First-principles data

| Crystal | Space group | System | Method | Remark | Result | lab value |
|---|---|---|---|---|---|---|
| rhombohedral LaAlO3 | R-3c | - | HSE06 | - | computed largest gap near EF 5.332 eV; computed electronic gap between occupied and empty levels 5.332 eV | band gap = 5.6 eV (single crystal, optical measurement) |
| Ba2 Br2 Hg1 O2 | C2/m | - | r2SCAN+D4 | - | computed band gap 3.97 eV | - |
| W3Mo2S10 | Cm | sheet, 2 layers | N12 | doubtful | electron affinity 3.96 eV | - |
| Ag2 Al1 Sc2(110) slab | Cmmm | film 12.6 angstroms in thickness | r2SCAN | - | work function φ 3.31 eV | - |
| Cl1 Eu1 O3 Ti1 | - | (100) slab, ~9 Å thick, outermost O replaced by Se | vdW-DF2 | - | net magnetic moment μ 1.00 μ_B/atom | - |
| Ba2 Mn1 O4(001) slab | I4/mmm | film 13.1 angstroms in thickness | PBEsol | not the ground state | γ_surf 0.33 J m-2 | - |
| S | P3₂21 | Cd_S defect (site 1 of 2), x_Cd = 5.56% | r2SCAN+D3(BJ) | - | cell length a 7.484 angstrom; length of lattice vector c 4.404 angstrom; mean distance between the dopant and its 2 nearest neighbours 2.518 angstrom; change in average atomic volume -0.957 % | - |
| Zr3TiCo2Ge2 | Pm | - | r2SCAN | - | computed band gap 0.00 eV | - |
| Cu4 Ga1 Ge1 | Imma | - | PBEsol | - | incompressibility 136 GPa | - |
| F2 Mg1(010) slab | Pbcn | film 11.1 angstroms in thickness | PBEsol | - | computed direct gap Eg,dir 6.500 eV | bulk F2 Mg1 (P42/mnm): band gap = 12.4 eV (reflectance) |
| Cd2 Mg3 O7 Zn2 | Cm | Cd_Zn⁰ defect (site 2 of 2), 42-site supercell, all Δμ = 0 relative to the elemental phases | r2SCAN+D3(BJ) | doubtful: it includes the strain energy of another functional's geometry | E_f 1.07 eV | - |
| Ga7 Pd1 Y2 | P4̄m2 | Ga_Y⁰ defect, supercell of 30 atoms | HSEsol | - | mean density of states in a window of roughly ±0.4 eV centred on EF 0.248 states/eV per atom | - |